Calculated properties

Calculations on Al4BAs5 (R3m) (on the lattice of Al4BP5) with HSE yield a theoretical band gap Eg of 1.50 eV.
Calculations on ordered Sn0.75Ge0.25Te (Pm-3m) with MACE-MPA-0 (machine-learned potential) (remark: doubtful: the cell and its end members may not have kept one structure) yield a ΔE_mix vs. Fm-3m SnTe and Fm-3m GeTe of 17.89 meV per atom.
With HSE06+D3, we obtain for solid hydrogen peroxide (HO) (biaxial ε∥ = +1.6%, (110) plane) a theoretical minimum direct energy gap of 7.305 eV, an elastic strain energy of -0.055 meV per atom and a mean in-plane stress σ∥ (positive = tensile) of 0.599 GPa.
Calculations on Mg2La2Pd (I4/mmm) with HSE (remark: doubtful) yield a N(E) within ~0.2 eV of EF of 0.665 states/eV per atom.
Calculations on WVTe4 (Amm2) with r²SCAN yield a total magnetic moment per atom of 0.17 μB/atom.
With HSE, we obtain for scheelite-type yttrium orthovanadate a mean atomic volume of 11.8 Å3/atom. In experiments on YVO4 (I41/amd), the volume is 13.28 Å³/atom (diffraction).
Calculations on Hg2Ga2O5 (R3m) with r²SCAN yield a formation energy from the elements of -1.12 eV/atom.
With r²SCAN, we obtain for TiGa (Amm2) a N(E) within ~0.2 eV of EF of 0.854 states/eV per atom and a total energy with respect to the P4/mmm structure of 78.06 meV per atom.